Ti₃SnC₂ MAX phase in P6₃/mmc, No. 194 by r²SCAN -> formation energy -0.89 eV/atom
LaRh₂Al₃ in Cmcm, No. 63 by r²SCAN -> formation energy -0.92 eV/atom
Rb₁₂HgU₅Br₃₆ in P1̄, No. 2 by r²SCAN+U -> formation energy -1.72 eV/atom
Bi₁₀Se₃ in R3̄m, No. 166 by r²SCAN+D4 -> formation energy -0.15 eV/atom
Sc2Zr3ZnSb3 in P63/mcm by r²SCAN+rVV10 -> formation energy -0.84 eV/atom
AgMo₃O₁₀ in P2/c, No. 13 by HSE -> formation energy -1.58 eV/atom
LiZn₅Ta₅O₁₇(SO₄) in Cc, No. 9 by r²SCANh -> formation energy -2.39 eV/atom
CsMo(SO4)2 in P-3 by r²SCAN+U -> formation energy -1.87 eV/atom
Ba15PbThSn15O48 in P1 by B3LYP -> formation energy -2.29 eV/atom
rubidium metaborate in Pnma, No. 62 by r²SCAN+rVV10 -> formation energy -2.43 eV/atom; vs lab value: RbBO2 (R-3c): formation enthalpy = -971 kJ/mol (298 K)
Er8AgAl7O24 in P-1 by r²SCAN0 -> formation energy -3.50 eV/atom
Mn₃N in Cmmm, No. 65 by r²SCAN -> formation energy -0.37 eV/atom; vs lab value: Mn3N (phase not stated): formation enthalpy = -31.2 kcal/mol (298 K)
Ag₁₅Hg(AsO₄)(SO₄)₃Te₄ in R3, No. 146 by r²SCAN -> formation energy -0.72 eV/atom
NiCu16ZnGe6 in Pm by HSE -> formation energy -0.05 eV/atom
Bi2Ti2O7 in I-42d by GGA-PBEsol -> formation energy -2.29 eV/atom
scheelite-type rubidium perrhenate by r²SCAN+rVV10 -> formation energy -2.06 eV/atom; vs lab value: formation enthalpy = -1103 kJ/mol (evaluated thermochemical data)
BaThSnO in P4/nmm by r²SCAN+rVV10 -> formation energy -1.88 eV/atom
BeAl₂SiN₄ in Pc, No. 7 by HSE -> formation energy -1.39 eV/atom
Ca2Nb3Ge4 in P21/c by r²SCAN -> formation energy -0.57 eV/atom
SrTh2BiSb2 in P-3m1 by r²SCAN+rVV10 -> formation energy -1.09 eV/atom
Ca₃MgCdO₅ in Cm, No. 8 by r²SCAN -> formation energy -2.73 eV/atom
germania in Pbca, No. 61 by r²SCAN -> formation energy -1.75 eV/atom; vs lab value: GeO2 (hexagonal, P3121): formation enthalpy = -551 kJ/mol, or -1.904 eV/atom (298 K)
Zr₂CuSb₃ in P2₁/m, No. 11, ISPIN = 1 by r²SCAN -> formation energy -0.53 eV/atom
RbKLiAlAs2 in C2/m by HSE06+D3 -> formation energy -0.78 eV/atom